How well do first-principles methods describe K2VO(P2O7) (P4bm)?

Volume. Calculations give 14.3 Å³/atom with r2SCAN+U and 14.28 Å³/atom with r²SCAN. Experiment gives 14.28 Å³/atom (diffraction).